Simulation summary

dizirconium carbide [Pa-3, no. 205] by GGA-PBE => calculated band gap Eg 0.00 eV
Mn3Co6Sn2Sb [Immm] by r²SCAN => net magnetic moment μ 1.35 Bohr magnetons per atom
EuCo2Al9 [P6/mmm] by GGA-PBE => net magnetic moment μ 0.58 Bohr magnetons per atom
I [Pnma] by r2SCAN+rVV10 => mean atomic volume 41.2 Å³ per atom [measured: I (Cmce): volume = 42.63 Å³/atom (diffraction)]